Computed values

We ran DFT-PBE on Na$_{4}$SSe in Amm2 (at the lattice parameters of Ag$_{4}$SSe) and found that its mean electron effective mass is 0.22 electron masses.
When tetragonal BaTiO$_{3}$ (+1.5% isotropic strain within the (001) plane) is calculated with DFT-PBE, the strain normal to the (001) plane is -2.356 %.
We ran HSE06@PBE on CdZn$_{3}$S$_{4}$ in P3m1 and found that its calculated smallest direct gap is 2.689 eV. In experiments on Cd0.25Zn0.75S (alloy, P63mc), the band gap is 3.2 eV (film, optical absorption).
We ran MS2 on ZrWSn2Se4S4 in C2/m (+1.5% biaxial strain in the (100) plane, other dimensions held) (remark: doubtful: the average over energy may be far from the value at the Fermi level itself, and can even change the other way) and found that its density of states within about 0.4 eV of the Fermi level is 0.424 states/eV per atom.